Calculated properties

As measured, FeB (Pnma) has a saturation moment per atom of 0.56 μB (extrapolated to 0 K).
Q: What does LAK give for B27 FeB?
A: The magnetic moment is 1.34 μB per atom.

Task: estimate the revPBE+D3 result for Re2C in P63/mmc, No. 194.
Answer: isotropic shear modulus 288 GPa, isotropic Young's modulus 706 GPa, isotropic Poisson's ratio 0.225, elastic constant C11 777 GPa, elastic constant C12 237 GPa and elastic constant C13 210 GPa

In experiments on YPt3 (Pm-3m), the formation enthalpy is -347.6 kJ/mol (direct synthesis calorimetry).
Q: What does LDA give for L12 YPt3 in Pm-3m?
A: The formation energy is -1.02 eV per atom.

When LiB3O5 (Pna21) is measured, a = 8.46, b = 7.381, c = 5.17 Å (248 K, diffraction, on the paper's own axes).
Q: What does r2SCAN+D3 give for LBO (LiB3O5) in Pna21, No. 33?
A: The lattice constant a is 8.333 Å, the lattice constant b is 7.325 Å and the lattice constant c is 5.174 Å.

Experimentally, PbBr2 (Pnma) has a volume of 30.34 Å³/atom (diffraction).
Task: estimate the r2SCAN result for cotunnite-type PbBr2.
Answer: volume 31.6 Å³ per atom

As measured, GeS (Pnma) has a = 10.47, b = 3.64, c = 4.3 Å (295 K, on the paper's own axes).
Q: What does SCAN give for orthorhombic GeS in Pnma?
A: The lattice constant a is 10.701 Å, the lattice constant b is 3.610 Å and the lattice constant c is 4.493 Å.

Task: estimate the PBE result for YAu3 in Pmmn, No. 59.
Answer: lattice constant a 5.046 Å, lattice constant b 6.223 Å and lattice constant c 5.153 Å

Experiment gives Cs2CdSn3Se8 (P212121) a band gap of 2.16 eV (orthorhombic).
Task: estimate the HSE06 result for Cs2CdSn3Se8 in P212121, No. 19 (on the r2SCAN+rVV10 structure).
Answer: calculated band gap 2.00 eV

Q: What does B3LYP give for Ru2VGe in Fm-3m?
A: The volume is 13.8 Å³ per atom.

In the lab, LiPd2Ge (Fm-3m) shows a Debye temperature of 244 K (from the heat capacity's T³ term, on a polycrystal).
Task: estimate the r2SCAN result for Heusler LiPd2Ge in Fm-3m, No. 225.
Answer: Debye temperature 259 K

Task: estimate the r2SCAN+D4 result for MgIn2S4 in Imma.
Answer: bulk modulus 76 GPa

Task: estimate the optB86b-vdW result for C15 ZrCr2 in Fd-3m, No. 227.
Answer: isotropic shear modulus 53.4 GPa, isotropic Young's modulus 146 GPa, isotropic Poisson's ratio 0.370, elastic constant C11 254 GPa, elastic constant C12 155 GPa and elastic constant C13 155 GPa

Q: What does PBE+D3 give for Li2WO3(TeO3) in P21/c?
A: The formation energy is -1.92 eV per atom.

Task: estimate the revPBE result for BaMnO3 in P63mc, No. 186.
Answer: highest phonon at Γ with LO-TO splitting 639 cm⁻¹

Q: What does r2SCANh give for wurtzite CdSe in P63mc, No. 186 (remark: without LO-TO splitting)?
A: The highest zone-center phonon is 187 cm⁻¹.

As measured, CsGdZnTe3 (Cmcm) has a band gap of 2.12 eV (orthorhombic, approximate).
Q: What does LC-ωPBE give for CsGdZnTe3 in Cmcm (on the r2SCAN+rVV10 structure)?
A: The calculated least direct gap is 6.50 eV.

As measured, BaO2 (I4/mmm) has a static permittivity of 10.7 (C11, at 2 MHz).
Q: What does PBE0 give for tetragonal BaO2 in I4/mmm?
A: The static dielectric constant is 15.2.

In the lab, BaGd2CuO5 (Pnma) shows a static permittivity of 16 (at 11.05 GHz).
Q: What does LDA give for BaGd2CuO5 in Pnma, No. 62?
A: The static dielectric constant is 23.5.

In the lab, GeTe (R3m) shows a formation enthalpy of -49.5 kJ/mol (powder, 298 K).
Q: What does r2SCAN+D4 give for rhombohedral GeTe?
A: The formation energy is -0.04 eV per atom.

Q: What does revPBE give for 2H-WSe2 in P63/mmc, No. 194 (remark: it relaxed far from the starting structure; the highest of several in any direction)?
A: The LO phonon at Γ is 296 cm⁻¹.

Task: estimate the revTPSS result for skutterudite IrAs3.
Answer: formation energy -0.37 eV per atom

Task: estimate the PBE+D3 result for K3SmAs2S8 in C2/c.
Answer: formation energy -0.96 eV per atom

Experimentally, In4Se3 (Pnnm) has a = 12.308 Å (single crystal, single-crystal X-ray diffraction, on the paper's own axes).
Q: What does BEEF-vdW give for In4Se3 in Pnnm, No. 58?
A: The lattice constant a is 12.725 Å, the lattice constant b is 16.068 Å and the lattice constant c is 4.191 Å.

Task: estimate the LAK result for Cs2CuNbSe4 in Fddd, No. 70 (on the r2SCAN+rVV10 structure).
Answer: calculated least direct gap 2.30 eV